Crystal; Symmetry; System; Method; Remark; Result; experimental value
Tc3As7; Im-3m; -; r²SCAN; -; enthalpy of formation -0.23 eV atom⁻¹; -
YScAu2 intermetallic; No. 225; (110) face; r2SCAN+rVV10; -; E_surf 1.27 J/m2; -
NiAs-type vanadium monophosphide; -; -; r²SCAN; -; V/N 14.0 Å³/atom; volume = 13.62 Å³/atom (diffraction)
RbGeBr3; P21/m; -; DD-RSH-CAM with spin-orbit coupling; -; calculated band gap 5.19 eV; RbGeBr3 (perovskite): band gap = 2.74 eV
ordered NaTa0.5Nb0.5O3; No. 146; -; HSE06; -; calculated band gap 4.25 eV; -
spinel magnesium scandium selenide; -; -; HSE06; -; calculated smallest direct band-gap energy Eg,dir 2.02 eV; band gap = 2.3 eV (powder, optical absorption)
Si: silicon with 1 Au, 2 C and 2 H added, and 2 Si removed, structure 78f5d9; -; -; r²SCAN; -; E − E_initial -0.57 eV; -
Ge: germanium with 1 B and 1 N added, and 3 Ge removed, in charge state −1, structure b1a254; -; -; our DFT code (PBEsol); -; E − E_initial -0.10 eV; -
WS2 doped to 10^20.6 cm⁻³ with tantalum, grown at 1000 °C in 10^−3.5 bar of hydrogen with the anion chemical potential a fraction 0.8 of the way from the anion-poor to the anion-rich limit, and subsequently annealed at 425 °C; -; -; HSE06 defect energies with mass action; "hydrogen from H2 or its compound with the anion, whichever gives it the lower chemical potential; an upper limit"; log10 of the compensating charge density in e/cm³ 12; -
Zn primary knock-on atom in GaP strained by −2.5%; -; -; PBEsol; -; vacancy–interstitial pair formation energy 4.02 eV; -
CuY2O2Cl3; No. 156; -; r2SCAN+rVV10; -; enthalpy of formation -2.75 eV atom⁻¹; -
potassium magnesium telluride (K2Mg2Te3); No. 119; point defect Sb_Te; r2SCAN+rVV10, against HSE06's band edges; -; "donor energy level below the bottom of the conduction band 2.56 eV; EA − EV 0.93 eV; trap depth of the deepest defect level, relative to the nearest band edge 0.93 eV"; -
thallium protactinium oxide (TlPaO3); No. 221; (210) face; r²SCAN; -; E_surf 0.94 J/m2; -
ordoñezite (zinc antimonate); -; -; HSE06; -; calculated band gap 2.84 eV; band gap = 3.31 eV (single crystal, 295 K, UV-vis absorption edge)
lanthanum dysprosium vanadium oxide (LaDy3V4O16); No. 115; -; r²SCAN; 4f moments left out; magnetization M 0.00 μB/atom; -
NiPt2Zn intermetallic; No. 123; -; r²SCAN; -; enthalpy of formation -0.36 eV atom⁻¹; -
titanium technetium phosphide (TiTcP); No. 189; (11-21) face; RPBE; -; N adsorption energy (RPBE) -0.93 eV; -
SiC (polytype 4H, dopant Al, dopant concentration 10^19.25/cm³, growth temp. 1900 °C, anion share 0.8); -; -; VASP (PBEsol with hybrid band edges); -; "log₁₀ of the hole density in cm⁻³ 16.84; acceptor level EA 0.354 eV; log10 of the compensating charge density in e/cm³ 16.08; log10 of the solubility limit in cm⁻³ 19.93; supersaturation in energy terms -0.499 eV"; -
LaRuGe; P4/nmm; (001) surface; PBE; -; E_surf 0.40 J/m2; -
Ni4SiP; P-6; -; r²SCAN; -; magnetization M 0.00 μB/atom; -
Ba3(BO3)As; P63/mmc; -; r2SCAN+rVV10; -; enthalpy of formation -2.58 eV atom⁻¹; -
MoS2, doped with 10^18.3 cm⁻³ Ta, grown at 480 °C with anion share 0; -; -; VASP (PBEsol with hybrid band edges); an upper limit; log10 of the compensating charge density in e/cm³ 12; -
CuInSnS4; Imma; -; the study of doping limits (r2SCAN+rVV10, against HSE06's band edges); -; "p-type Fermi level limit above Ev 0.63 eV; n-type Fermi-level pinning position below the conduction band edge -0.25 eV"; -
(110)-oriented lanthanum diantimonide surface; No. 139; -; r2SCAN+rVV10; -; work function 3.88 eV; -
KBi2CuS4; R3m; -; r²SCAN; -; V/N 24.5 Å³/atom; KBi2CuS4 (Cmc21): volume = 24.71 Å³/atom (diffraction)
C11H6O10; P21/c; -; r²SCAN; -; magnetization M 0.00 μB/atom; -
HfP2S6; No. 43; -; vdW-DF3-opt2; -; V/N 25.7 Å³/atom; -
CaMg2Al6O12; P-6; -; r²SCAN; -; magnetization M 0.00 μB/atom; -
ordered Hg0.5Cd0.5O; No. 12; -; r2SCAN+rVV10; -; "mass per unit volume 9.52 g cm⁻³; energy above the convex hull of competing phases -13 meV/atom; crystal binding energy relative to isolated atoms 2.84 eV atom⁻¹"; -
ScRh3B; Pm-3m; (100) surface; r2SCAN+rVV10; -; E_surf 2.52 J/m2; -
CuGaO2–CuScO2 alloy (25% CuScO2) doped with Mg to 10^20.1 cm⁻³, grown at 1000 °C, anion share 0.55, copper share 1 and a hydrogen partial pressure of 10^−2 bar, with a post-growth anneal at 775 °C; -; -; our DFT code (r2SCAN); hydrogen from H2 or its compound with the anion, whichever gives it the lower chemical potential; "log₁₀ of the hole density in cm⁻³ 19.90; log10 of the compensating charge density in e/cm³ 15.54; supersaturation in energy terms -0.707 eV"; -
CaAuSn intermetallic; No. 216; -; r²SCAN; -; "mass per unit volume 7.57 g cm⁻³; energy above the convex hull of competing phases 90 meV/atom; crystal binding energy relative to isolated atoms 3.63 eV atom⁻¹; density of states at the Fermi level 0.69 per eV per atom"; -